Simulation summary

crystal; space group; case; method; remark; result; expt.
C13H16Ru; P-1, #2; -; r2SCAN0; -; computed smallest direct gap 5.133 eV; -
BiS2; C2/m, #12; on the lattice of SbS2; M08-HX; -; computed smallest direct gap 3.345 eV; -
C2ZnN2; I-42d, #122; at 12 GPa; HSE06+D3; -; computed smallest direct gap 6.233 eV; -
CuCdAlS3; Cm; -; SOGGA11-X; -; computed smallest direct gap 4.025 eV; -
C4H5N3O5; P-1, #2; -3.6% biaxial strain in the (001) plane, other dimensions held; DSH; -; computed smallest direct gap 5.229 eV; -
Mg2Hg3Se5; I-4m2; -; HSE06; -; "computed smallest direct gap 1.095 eV; median optical transition energy E_med 4.926 eV"; -
Ga7AlTe2Se6; P3m1; +2% uniaxial strain along [1-100], other dimensions held; HSE06+D3(BJ); -; computed smallest direct gap 1.413 eV; -
YbBiO4; I41/amd, #141; -; DD-r2SCANH; 4f levels left out; computed smallest direct gap 2.853 eV; -
Cu2ZnSiS2Se2; Fmm2, #42; at 8 GPa; optPBE-vdW; -; computed smallest direct gap 1.049 eV; -
Zn2Ti2SnO8; C2/m, #12; -; HSE06; -; computed smallest direct gap 4.337 eV; -
rock-salt YN; Fm-3m; +1.5% uniaxial strain along [001]; QSGW; -; computed smallest direct gap 1.857 eV; unstrained YN (Fm-3m): smallest direct gap = 1.45 eV (powder, optical absorption edge)
Cd6MgZnS6Se2; Fmm2, #42; +3.6% biaxial strain in the (010) plane, other dimensions held; M06-SX; -; computed smallest direct gap 1.874 eV; -
C6H10F6N2Si; P2/c, #13; at 2 GPa; r2SCAN+D3(BJ); -; computed smallest direct gap 4.526 eV; -
Cs2Sr2PAs; P4mm, #99; -; PBE0; -; computed smallest direct gap 2.572 eV; -
PbSrBiSbO6; F-43m, #216; -; HSE06; -; computed smallest direct gap 2.477 eV; -
Na3Ba3Sb2Bi; P-62m, #189; +3.6% shear strain between [11-20] and [0001]; HSE06; -; "computed smallest direct gap 1.252 eV; harmonic average of the effective mass of holes over crystal directions 0.271 mₑ; E(ε) − E(0) 3.383 meV per atom; shear stress component 0.836 GPa"; -
Cd2SeTe; P-4m2, #115; -; HSE06; -; computed smallest direct gap 1.044 eV; -
Sn3Br4I2; P-3m1; +2% biaxial strain in the (0001) plane; HSE06; -; computed smallest direct gap 2.636 eV; -
Ba3ZnP2O; P4/mmm, #123; -; r2SCAN; -; computed smallest direct gap 0.843 eV; -
KBaP; F-43m, #216; -; AM05; -; computed smallest direct gap 1.409 eV; -
Cd2Hg3Te5; I-4m2, #119; -; r2SCANh; -; computed smallest direct gap 0.434 eV; -
C8H5ClN4; P-1, #2; +0.5% biaxial strain in the (001) plane; HSE06+D3(BJ); -; computed smallest direct gap 3.983 eV; -
SrNiTeO6; P312; -; HSE06; -; computed smallest direct gap 3.237 eV; -
Cd6S5Se; C222; -; HSE06; -; computed smallest direct gap 1.975 eV; -